Computed values

crystal, symmetry, case, theory, remark, magnetic moment per atom [μB/atom], experiment
CoFeGa, "P3m1, no. 156", at the lattice parameters of FeCoAl, DFT-r2SCAN, -, 1.11, -
VZnGa, P63/mmc, at 1.5 GPa, DFT-PBEsol, -, 0.34, -
AlCo6Ni, "P4/mmm, no. 123", -, WC, -, 1.17, -
FeTa, "Pm-3m, no. 221", FM configuration, PBEsol+SOC, -, 0.47, -
IrMoO6Ru, "P-3m1, no. 164", "P-3m1 ordered phase, 0% dissimilar pairs", DFT-PBEsol, -, 0.21, -
AgCuFe2O4, "P-6m2, no. 187", -, SCAN+rVV10, -, 1.25, -
Co7Ru, "I4/mmm, no. 139", -, DFT-r2SCAN, -, 1.86, -
FeNi9Li2, P4/mmm, on the lattice of FeNi9Cu2, DFT-PBEsol, -, 0.61, -
RuAg2Cu3, P3m1, +2.4% biaxial strain in the (0001) plane, DFT-PBEsol, doubtful, 0.11, -
Fe2Pb3Rh8SnZn2, "I4/mmm, no. 139", uniaxial [001] strain of +1.6%, DFT-HSE06, "doubtful: the run may have ended in a false, metastable or unconverged electronic or spin state", 0.53, -
L12 Fe3Pt, -, uniaxial [110] strain of +1.5%, optB88-vdW, -, 2.11, unstrained Fe0.75Pt0.25 (Pm-3m): saturation moment per atom 2.15 μB
NiSi2TiY2, "P-4m2, no. 115", -, WC, -, 0.09, -
Mn4Co2GaSi, P-4m2, +1.2% biaxial strain in the (001) plane, DFT-r2SCAN, "doubtful: the run may have ended in a false, metastable or unconverged electronic or spin state", 1.82, -
Sr3Fe3Si2NbO14, P321, spins up-up-down, DFT-HSE06, -, 0.22, -
Sc2Ni3MnGe4, P-4m2, on the lattice of Y2Ni3MnGe4, DFT (LDA), doubtful, 0.20, -
CoInMn2N, "P4/mmm, no. 123", -, DFT (LDA), -, 0.53, -
Ba2FePbO6, Fm-3m, at 9 GPa, DFT-PBEsol, not the ground state, 0.35, -
La3MnAlS7, P63, spins alternating (0001) planes, PBEsol+SOC, -, 0.00, -
Cr3MnO8, "Cm, no. 8", -, DFT-r2SCAN, -, 0.75, -
Co4Fe4N, "I4/mmm, no. 139", -, DFT-r2SCAN, -, 1.98, -
cubic perovskite BaFeO3, -, -, TM, -, 0.70, "saturation moment per atom 0.7 μB (cubic perovskite, powder, in a saturating field, magnetisation)"
F6MnNa2, "P-31m, no. 162", FM spin arrangement, TM, -, 0.33, -
AlB2-type manganese diboride, -, -, OFR2, -, 0.00, "saturation moment per atom 0.0833 μB (AlB2 type, bulk magnetic measurements)"
Mn3W4, "R-3m, no. 166", -, DFT-PBEsol, -, 0.53, -
Co2Pt3Pd2, C2/m, spins ferromagnetic, DFT-PBEsol, -, 0.79, -
BPt4U, "P6/mmm, no. 191", "(11-20)-plane biaxial strain: +1.5%, cell clamped out of plane", DFT-PBEsol, -, 0.36, -
Al3MnRu2, "P4/mmm, no. 123", -, WC, -, 0.42, -
Co5Si3U, "P4/mmm, no. 123", biaxially strained by +2.25% in the (001) plane, PBEsol+SOC, -, 0.58, -
orthorhombic CoMnSi, "Pnma, no. 62", biaxially strained by +3% in the (001) plane, DFT-r2SCAN, -, 1.33, -
NiPtRh6, "Cmmm, no. 65", -, HSE03, -, 0.41, -
Ni7Ta, "Fm-3m, no. 225", -, WC, doubtful, 0.09, -
ReSSe3Sn, "Pm, no. 6", -, optB88-vdW, -, 0.16, -